Computed values

PBE+D3(BJ) gives substitutional As on the Se site (AsSe) (next to 3 Nb) in ScNbS2Se2 (space group P3m1) (1 out of 8) an a-axis lattice constant of 3.497 angstrom, a cell length c of 11.44 angstrom, an average distance from the dopant site to its 3 nearest neighbors of 2.625 angstrom and a relative change in volume per atom of -0.528 %.
LDA gives YLuN2 (space group P4/mmm) an a-axis lattice constant of 3.355 angstrom, a cell length c of 4.744 angstrom, a volumetric mass density of 9.078 g/cm³, a mean nearest-neighbour distance of 2.372 angstrom and a shortest interatomic distance d_min of 2.372 angstrom.
PBEsol gives L12 TaCo3 an a-axis lattice constant of 3.586 angstrom, a volumetric mass density of 12.89 g/cm³, a mean nearest-neighbour distance of 2.535 angstrom and a shortest interatomic distance d_min of 2.535 angstrom. Measurements on TaCo3 (Pm-3m) find a = 3.647 Å (α, fcc) and a density of 12.25 g/cm³ (α, Cu3Au type, X-ray density, metastable phase, X-ray diffraction).
PBEsol predicts that substitutional Ga on the Sn site (GaSn) in Ba2ZrSnO6 (space group P4/mmm) (1 out of 4) has an a-axis lattice constant of 4.167 angstrom, a cell length c of 8.238 angstrom, an average distance from the dopant site to its 6 nearest neighbors of 2.041 angstrom and a relative change in volume per atom of -0.860 %.
PBE predicts that Cr substituting for W (site 2 of 3) in W3MoO12 (space group P4mm) (1 in 6) (remark: doubtful) has an a-axis lattice constant of 5.294 angstrom, a cell length c of 8.166 angstrom, an average distance from the dopant site to its 5 nearest neighbors of 1.798 angstrom and a relative change in volume per atom of -0.569 %.
PBEsol gives Sr4PtO6 (space group R-3c) an a-axis lattice constant of 9.696 angstrom and a cell length c of 11.86 angstrom. As measured, it has a = 9.74, c = 11.9 Å (K4CdCl6 type, X-ray diffraction).
LDA gives TlBiSeTe (space group R3m) an a-axis lattice constant of 4.328 angstrom, a cell length c of 22.10 angstrom, a volumetric mass density of 8.613 g/cm³, a mean nearest-neighbour distance of 3.024 angstrom and a shortest interatomic distance d_min of 2.973 angstrom.
PBEsol predicts that TaW2 (space group Fmmm) has an a-axis lattice constant of 3.185 angstrom, a unit-cell parameter b of 4.528 angstrom, a cell length c of 13.51 angstrom, a volumetric mass density of 18.70 g/cm³, a mean nearest-neighbour distance of 2.726 angstrom and a shortest interatomic distance d_min of 2.706 angstrom.
PBE predicts that substitutional La on the Ca site (LaCa) in C15 CaAl2 (space group Fd-3m) (with 25% lanthanum) has an a-axis lattice constant of 8.048 angstrom, an average distance from the dopant site to its 16 nearest neighbors of 3.376 angstrom and a relative change in volume per atom of 1.366 %.
LDA gives substitutional Cd on the Bi site (CdBi) in Ag3Bi (space group Pm-3m) (1 out of 8) an a-axis lattice constant of 4.215 angstrom, an average distance from the dopant site to its 12 nearest neighbors of 2.906 angstrom and a relative change in volume per atom of -1.505 %.
r2SCAN predicts that substitutional C on the N site (CN) (site 3 of 3) in ordered Ta0.2Nb0.8N (space group P-6m2) (with 5% carbon) has an a-axis lattice constant of 2.954 angstrom, a cell length c of 14.38 angstrom, an average distance from the dopant site to its 6 nearest neighbors of 2.226 angstrom and a relative change in volume per atom of 0.238 %.
PBEsol gives substitutional In on the Ga site (InGa) (site 1 of 3) in Ga3YN4 (space group P3m1) (1 out of 12) an a-axis lattice constant of 3.334 angstrom, a cell length c of 10.90 angstrom, an average distance from the dopant site to its 4 nearest neighbors of 2.146 angstrom and a relative change in volume per atom of 2.039 %.
PBE predicts that PtCoO2 (space group R-3m) has an a-axis lattice constant of 2.853 angstrom and a cell length c of 17.91 angstrom. Experimentally, PtCoO2 (R-3m) has a = 2.82, c = 17.8 Å (delafossite).
PBEsol predicts that Ir4GeSi3 (space group Pmc21) (remark: doubtful) has an a-axis lattice constant of 3.321 angstrom.
PBE predicts that B2 MnZn (space group Pm-3m) has an a-axis lattice constant of 3.026 angstrom. When it is measured, a = 3.07 Å (diffraction).
PBEsol predicts that substitutional Al on the Si site (AlSi) (next to 1 Ge and 3 Si) in ordered Ge0.125Si0.875 (space group P-43m) (1 out of 28) has an a-axis lattice constant of 5.482 angstrom, an average distance from the dopant site to its 4 nearest neighbors of 2.433 angstrom and a relative change in volume per atom of 0.745 %.